Calculated properties

Calculations on the (010) facet of CsAsH2 (Cm, #8) (8.9 Å thick film) with HSE06 hybrid DFT yield a computed minimum direct energy gap of 2.482 eV.
Calculations on LaHCl2 (R3m, #160) with HISS+SOC yield a computed minimum direct energy gap of 6.339 eV.
Calculations on the (11-20) surface of Ga3Al2N3P2 (R3m) (5.1 Å film) with HSE06 hybrid DFT yield a computed minimum direct energy gap of 1.674 eV.
With GGA-PBEsol, we obtain for BaAg2HfSe4 (I222) a computed minimum direct energy gap of 0.920 eV.
With HSE06 hybrid DFT, we obtain for the (010) facet of Be2ZnSe3 (Cc, #9) (5.6 Å thick film) a computed minimum direct energy gap of 3.178 eV.
Calculations on the (010) facet of Pb3S2Te (C2/c, #15) (13.0 Å thick film) with HISS yield a computed minimum direct energy gap of 1.629 eV.
With HISS, we obtain for the (010) facet of Sc2GaAlN4 (C2/m, #12) (6.1 Å thick film) a computed minimum direct energy gap of 3.054 eV.
With DFT-LDA, we obtain for the (001) facet of CsC2N5 (C2/c, #15) (12.0 Å thick film) a computed minimum direct energy gap of 4.222 eV.
Calculations on the (001) surface of Bi2SO6 (C2/c) (15.6 Å film) with HISS yield a computed minimum direct energy gap of 5.120 eV.
With optB86b-vdW, we obtain for a nanosheet of SnPtO4 (C2/m, #12) (3L) a computed minimum direct energy gap of 2.110 eV.
With HSE12+SOC, we obtain for a nanosheet of HgB2C8N8 (P-3m1, #164) (2L) a computed minimum direct energy gap of 6.610 eV.
Calculations on the (001) facet of AuInTe2 (I-42m, #121) (20.7 Å thick film) with HSE06 hybrid DFT yield a computed minimum direct energy gap of 2.068 eV.
With HSEsol, we obtain for Cd5ZnTe6 (P31m, #157) a computed minimum direct energy gap of 1.494 eV.
Calculations on RbCaBrI2 (P2_1/m, #11) with PBEsol+D3(BJ) yield a computed minimum direct energy gap of 3.831 eV.
Calculations on the (11-20) facet of InSnBr3 (R3c, #161) (11.9 Å thick film) with GGA-PBEsol (remark: doubtful: the cells may differ in a second way, such as a distortion that only some of them made, so their differences needn't come from the stated change) yield a computed minimum direct energy gap of 2.228 eV.
Calculations on the (110) facet of Sr3BeN2O (P4/mmm, #123) (10.6 Å thick film) with HSE06 hybrid DFT yield a computed minimum direct energy gap of 1.816 eV.
Calculations on SrCaSb (I4/mmm, #139) with HSE12s yield a computed minimum direct energy gap of 0.678 eV.
With HSE06 hybrid DFT, we obtain for a nanosheet of Cu2CrS4 (I-42m, #121) (3L) a computed minimum direct energy gap of 1.498 eV.
Calculations on the (101) surface of Ba4CaF10 (I4/m) (10.2 Å film) with HISS+SOC yield a computed minimum direct energy gap of 8.342 eV.
In experiments on bulk Cu2GeS3 (Cc), the band gap is 1.59 eV (exciton photoluminescence). With GGA-PBEsol, we obtain for the (100) facet of Cu2GeS3 (Imm2, #44) (3.7 Å thick film) a computed minimum direct energy gap of 0.733 eV.
Calculations on Ga3AlBAs5 (Cm, #8) with GGA-PBEsol yield a computed minimum direct energy gap of 0.825 eV.
With MS-PBEl, we obtain for a (11-20)-oriented film of Mg2PbS3 (approximately 8 Å thick, indexed in the ordered unit cell, with Hg on the outermost Pb sites) a computed minimum direct energy gap of 1.142 eV.
With r2SCAN meta-GGA, we obtain for the (110) facet of cubic CaZrF6 (Fm-3m, #225) (12.0 Å thick film) a computed minimum direct energy gap of 6.374 eV.
With HSE06+D3, we obtain for a nanosheet of CaS2O6 (R3, #146) (2L) a computed minimum direct energy gap of 7.501 eV.
Calculations on SnNb2O6 (C2/c) with GGA-PBEsol yield a computed minimum direct energy gap of 1.818 eV.
Calculations on the (010) surface of AgCuGeSe3 (Cc) (6.0 Å film) with HSE06 hybrid DFT yield a computed minimum direct energy gap of 0.660 eV.
With HSE06 hybrid DFT, we obtain for a nanosheet of CoTeBr (C2/m, #12) (2L) a computed minimum direct energy gap of 1.884 eV.
With GGA-PBEsol, we obtain for the (001) surface of BaCaSn (Pnma) (4.8 Å film) a computed minimum direct energy gap of 0.527 eV.
With MGGAC, we obtain for a nanosheet of Li2TeI6 (R-3, #148) (1 ML) a computed minimum direct energy gap of 2.708 eV.
With PBEsol+D3, we obtain for the (100) surface of BaMgO2 (P4/nmm) (11.8 Å film) a computed minimum direct energy gap of 2.959 eV.
Calculations on Pb3Zn2S5 (C2/m, #12) with vdW-DF2 yield a computed minimum direct energy gap of 0.661 eV.
With HSE06 hybrid DFT, we obtain for the (11-20) facet of BaSiF6 (R-3m, #166) (10.8 Å thick film) a computed minimum direct energy gap of 9.173 eV.